compound  symmetry  case  method  calculated electronic band gap [eV]  expt.
PbTeS3  #62  start: r²SCAN  GW (G0W0 from r²SCAN)  0.98  -
RbNa2NbO4  #121  -  DD-r²SCANH with spin-orbit coupling  7.75  -
Bi2ScGaO6  #8  -  r²SCAN+rVV10  3.35  -
Be2GeO4  #122  -  HSE06 hybrid DFT  5.97  -
BNT  #99  -  HSE06 hybrid DFT  3.15  NaBiTi2O6 (alloy, R3c): band gap = 3.26 eV (diffuse reflectance)
scandium oxide fluoride  #59  -  HSE06+D3  6.55  -
Tl2HgGeSe4  I-42m  -  HSE06 hybrid DFT  1.17  band gap = 1.28 eV (tetragonal I-42m, 300 K, optical absorption)
beryllium difluoride  #199  -  HSE06 hybrid DFT  10.59  -
Ca2La2O2S3  #166  -  HSE06 hybrid DFT  3.78  -
corundum-type dirhodium trioxide  -  -  DD-r²SCANH with spin-orbit coupling  1.68  band gap = 1.4 eV (I)
NaBiGe2O6  #146  -  HSE06 hybrid DFT  2.80  -
CsFeH3  #194  -  r2SCAN meta-GGA  0.00  -
Cs2MoO2S2  #15  -  HSE06 hybrid DFT  3.07  -
BaSiB2O6  #14  -  DD-r²SCANH with spin-orbit coupling  9.12  -
Co2MnS6  #58  -  DFT (PBE)  0.00  -
LiOH·H2O  #12  -  HSE06 hybrid DFT  6.80  -